Calculated properties

Calculations on a Sc<sub>2</sub>BiSbO<sub>8</sub>(010) slab (space group Cmmm) (film thickness 3.5 Å) with HSE06 yield an ionisation energy of 7.43 eV.
Calculations on HfCu<sub>4</sub>Zn<sub>4</sub> (space group I4/mmm) with rev-vdW-DF2 (remark: doubtful: it includes the strain energy of another functional's geometry) yield a ΔE<sub>f</sub> of -0.09 eV atom⁻¹.
With HSE06, we obtain for a chlorine substitutional on fluorine in a sheet of ZrP<sub>2</sub>O<sub>6</sub>F<sub>2</sub> (1-in-6 replacement) a lattice parameter along the a axis of 5.445 Å, a thickness between the outermost atoms of 6.744 Å, an avg. dopant–NN distance of 1.992 Å and a relative change in area per atom of -0.027 %.
With PBEsol, we obtain for S substituting for N in Zr2InN (space group P63/mmc) (1 in 8) a substitution energy of 1.44 eV.
Calculations on Co substituting for Cu in delafossite CuAlO2 (space group R-3m) (1 in 16) with MS1 (remark: doubtful: it includes the strain energy of another functional's geometry) yield a substitution energy of 0.11 eV.
Calculations on the (100) surface of Mg2Zn3S4Se (space group I-4m2) (5.8 Å film) with optPBE-vdW yield an EA of 3.76 eV.
Calculations on alpha-AgGaO2 (space group R-3m) with r2SCAN yield a bulk modulus B of 160 GPa. As measured, it has a bulk modulus of 172 GPa (delafossite, powder, high-pressure X-ray diffraction).
Calculations on the (100) surface of Ga2Al3O8 (space group C2/m) (13.5 Å film) with HSE06 yield a near-Fermi-level density of states (DOS, window half-width ≈ 0.2 eV) of 0.394 states/eV per atom.
With SevenNet-0 (machine-learned potential), we obtain for a Zr<sub>4</sub>InC<sub>2</sub>S(11-20) slab (space group P-6m2) (film thickness 6.7 Å) a surface energy of 1.63 J/m2.
With N12, we obtain for a sodium substitutional on magnesium in AlB2-type MgB<sub>2</sub> (1-in-8 replacement) a substitution energy of 2.14 eV.
Calculations on a neutral cesium-site vacancy (site 1 of 3) in Cs<sub>3</sub>KS<sub>2</sub> (space group P-4m2) (24-atom cell, μ<sub>i</sub> = μ<sub>i</sub>(pure element)) with HSE06 (remark: doubtful: it includes the strain energy of another functional's geometry) yield an energy of formation of 2.72 eV.
Calculations on a SrCu<sub>4</sub>Sn<sub>2</sub>(101) slab (space group I4/mcm) (film thickness 14.0 Å) with rev-vdW-DF2 (remark: doubtful: it includes the strain energy of another functional's geometry) yield a surface energy of 0.92 J/m2.
With MS-PBEl, we obtain for an iridium substitutional on gallium in L12 Fe<sub>3</sub>Ga (1-in-8 replacement) (remark: doubtful: it includes the strain energy of another functional's geometry) a substitution energy of 1.58 eV.
With PBEsol, we obtain for an iron substitutional on cobalt in Y<sub>5</sub>Co<sub>2</sub>Pt (space group Fmmm) (1-in-8 replacement) a near-Fermi-level density of states (DOS, window half-width ≈ 0.4 eV) of 0.925 states/eV per atom.
With r2SCAN, we obtain for the (010) surface of Co5Pt6Cu (space group Cmmm) (17.1 Å film) a net magnetic moment μ of 1.07 μB/atom.
Calculations on a neutral S vacancy (site 4 of 4) in HgZn7S4Te4 (space group P3m1) (48-atom cell) with HSE03 yield a calculated widest band gap in the vicinity of the Fermi level of 0.458 eV and a calculated energy gap between occupied and unoccupied states of 0.458 eV.
With optB88-vdW, we obtain for a gallium substitutional on cadmium (site 2 of 5) in Cd<sub>5</sub>Zn<sub>3</sub>S<sub>8</sub> (space group P3m1) (1-in-15 replacement) a calculated widest band gap in the vicinity of the Fermi level of 1.079 eV and a calculated energy gap between occupied and unoccupied states of 0.000 eV.
Calculations on a mercury substitutional on indium in MgIn<sub>2</sub>Ga<sub>2</sub> (space group P4/mbm) (1-in-12 replacement) with PBEsol yield a near-Fermi-level density of states (DOS, window half-width ≈ 0.4 eV) of 0.448 states/eV per atom.
Calculations on Ga<sub>4</sub>Se<sub>3</sub>S (space group Cm) with HSE06+D3(BJ) yield a calculated bandgap energy of 2.01 eV.
Calculations on PdTaF<sub>6</sub> (space group C2/m) with r2SCAN+D3(BJ) yield an average spacing between adjacent layers of 3.715 Å.
With HSE06, we obtain for a RuCo<sub>2</sub>Ni<sub>2</sub>(100) slab (space group C2/m) (film thickness 3.6 Å) a calculated bandgap energy of 0.00 eV.
With PET-OMat-S+D3(BJ) (machine-learned potential), we obtain for Ru<sub>2</sub>AlGa<sub>3</sub> (space group C2) a bulk modulus B of 172 GPa.
Calculations on a GaAlBAs<sub>3</sub>(100) slab (space group Imm2) (film thickness 11.3 Å) with r2SCAN yield an ionisation energy of 4.88 eV.
Calculations on Rb<sub>2</sub>K<sub>2</sub>HClBr<sub>2</sub> (space group P2/m) with r2SCAN (remark: doubtful) yield a directional harmonic mean hole mass ⟨1/m<sub>h</sub>*⟩⁻¹ of 4.309 mₑ.
Calculations on a gold substitutional on palladium (site 2 of 2) in Pd<sub>2</sub>P<sub>2</sub>O<sub>7</sub> (space group C2/c) (1-in-8 replacement) with vdW-DF-cx (remark: doubtful: it includes the strain energy of another functional's geometry) yield a substitution energy of 1.41 eV.
With HISS, we obtain for Y<sub>2</sub>PtZn<sub>5</sub> (space group P2<sub>1</sub>/m) a near-Fermi-level density of states (DOS, window half-width ≈ 0.4 eV) of 0.392 states/eV per atom.
With BEEF-vdW, we obtain for CaAlGaB<sub>2</sub>O<sub>7</sub> (space group R3c) (remark: doubtful: it includes the strain energy of another functional's geometry) an E<sub>mix</sub> (ref. CaAl<sub>2</sub>B<sub>2</sub>O<sub>7</sub> and CaGa<sub>2</sub>B<sub>2</sub>O<sub>7</sub>, both R-3c) of -1.014 meV/atom.
With HSE06, we obtain for Y<sub>3</sub>Sc<sub>2</sub>InN<sub>6</sub> (space group Cm) a calculated widest band gap in the vicinity of the Fermi level of 1.615 eV and a calculated energy gap between occupied and unoccupied states of 1.615 eV.
With r2SCAN, we obtain for TiMo<sub>7</sub> (space group P4/mmm) a lattice parameter along the a axis of 4.450 Å and a c lattice constant of 6.301 Å.
With PBEsol, we obtain for InSnGaTe<sub>3</sub> (space group Fmm2) an average volume per atom of 28.4 Å^3/atom.
Calculations on a lutetium substitutional on scandium in LaSc<sub>2</sub>O<sub>4</sub> (space group I4<sub>1</sub>/amd) (1-in-8 replacement) with PBEsol yield a substitution energy of 0.17 eV.
With PBEsol, we obtain for Sc<sub>2</sub>InSe (space group P6<sub>3</sub>/mmc) a near-Fermi-level density of states (DOS, window half-width ≈ 0.2 eV) of 0.588 states/eV per atom, a polycrystalline shear modulus in the Voigt-Reuss-Hill approximation of 41.26 GPa, a Young's modulus (Voigt–Reuss–Hill average) of 104.8 GPa, a stiffness matrix element C11 of 113.2 GPa, a stiffness matrix element C12 of 44.64 GPa and a stiffness matrix element C13 of 61.32 GPa.